First-principles data

Calculations on monoclinic Se3 Zr1 in No. 11 with hybrid DFT (HSE06) yield a calculated least direct gap of 0.99 eV.
Calculations on AgCd2AlTe4 in I-42m with hybrid DFT (HSE06) yield a calculated least direct gap of 1.83 eV and a calculated band gap with spin-orbit coupling of 1.58 eV.
Calculations on tetragonal Cu1 In1 Se4 Zn2 in No. 121 with HSE06+D3 yield a calculated least direct gap of 1.59 eV, a calculated band gap with spin-orbit coupling of 1.49 eV, a density of 5.65 g/cm³ and an energy above competing phases of 4 meV/atom.
With hybrid DFT (HSE06), we obtain for CaMgSiO4 olivine a calculated least direct gap of 6.52 eV, a density of 3.05 g/cm³ and an energy above competing phases of -17 meV/atom. In the lab, it shows a density of 3.016 g/cm³ (monticellite).
Calculations on MgB2O4 in Pbcn with hybrid DFT (HSE06) yield a calculated least direct gap of 7.37 eV.
With hybrid DFT (HSE06), we obtain for orthorhombic Ag1 Cs2 S4 Ta1 in No. 70 a calculated least direct gap of 3.64 eV.
With r²SCAN+rVV10, we obtain for orthorhombic Cd1 Mg3 Se4 in No. 31 a calculated least direct gap of 2.72 eV.
Calculations on In2SnBr6 in P21/c with hybrid DFT (HSE06) yield a calculated least direct gap of 2.65 eV.
Calculations on monoclinic As1 Ca1 S3 in No. 12 with hybrid DFT (HSE06) yield a calculated least direct gap of 3.10 eV and a calculated band gap with spin-orbit coupling of 3.05 eV.
Calculations on monoclinic C1 O3 Tl2 in No. 12 with hybrid DFT (HSE06) yield a calculated least direct gap of 4.01 eV and a calculated band gap with spin-orbit coupling of 3.48 eV.
With hybrid DFT (HSE06), we obtain for monoclinic Hf1 I6 K2 in No. 12 a calculated least direct gap of 3.13 eV and a calculated band gap with spin-orbit coupling of 2.79 eV.
Calculations on orthorhombic LaFeO3 with hybrid DFT (HSE06) yield a calculated least direct gap of 3.64 eV, a density of 6.65 g/cm³ and an energy above competing phases of -57 meV/atom. Experiment gives LaFeO3 (Pnma) a density of 6.63 g/cm³ (orthorhombic).
Calculations on trigonal Mg5 Se1 Te4 in No. 156 with hybrid DFT (HSE06) yield a calculated least direct gap of 2.71 eV and a calculated band gap with spin-orbit coupling of 2.42 eV.
Calculations on hexagonal GdInO3 with hybrid DFT (HSE06) yield a calculated least direct gap of 3.67 eV and a calculated band gap with spin-orbit coupling of 3.42 eV.
With hybrid DFT (HSE06), we obtain for ε-Ag2V4O11 a calculated least direct gap of 2.10 eV and a calculated band gap with spin-orbit coupling of 1.86 eV. Experiment gives Ag2V4O11 (C2/m) a band gap of 2.0 eV (nanostructure, diffuse reflectance).
With hybrid DFT (HSE06), we obtain for monoclinic Ba7 F8 In2 Se6 in No. 12 a calculated least direct gap of 2.17 eV.
With HSE06+D3, we obtain for rhombohedral S1 Sb2 Te2 in No. 166 a calculated least direct gap of 0.14 eV, a calculated band gap with spin-orbit coupling of 0.26 eV, a density of 6.40 g/cm³ and an energy above competing phases of 3 meV/atom.
With hybrid DFT (HSE06), we obtain for Pr3UO7 in Cmcm (remark: 4f levels left out) a calculated least direct gap of 3.63 eV and a calculated band gap with spin-orbit coupling of 3.37 eV.
Calculations on CsBiSiS4 in P21/c with DFT (r2SCAN) yield a calculated least direct gap of 2.88 eV.
With hybrid DFT (HSE06), we obtain for rhombohedral Ba1 Bi1 O6 Sb1 Sr1 in No. 146 a calculated least direct gap of 3.99 eV and a calculated band gap with spin-orbit coupling of 2.82 eV.
Calculations on Mg2Ge3O8 in P4332 with hybrid DFT (HSE06) yield a calculated least direct gap of 5.45 eV, a calculated band gap with spin-orbit coupling of 5.40 eV, a density of 4.68 g/cm³ and an energy above competing phases of 37 meV/atom.
Calculations on B20 RuGe in P213 with hybrid DFT (HSE06) yield a calculated least direct gap of 0.70 eV. When it is measured, the band gap is 0.15 eV (B20 cubic, ceramic, electrical resistivity).
Calculations on monoclinic Ag2CO3 with hybrid DFT (HSE06) yield a calculated least direct gap of 2.65 eV.
Calculations on cubic Au3 Sb4 Tm3 in No. 220 with hybrid DFT (HSE06) (remark: 4f levels left out) yield a calculated least direct gap of 1.16 eV and a calculated band gap with spin-orbit coupling of 0.89 eV.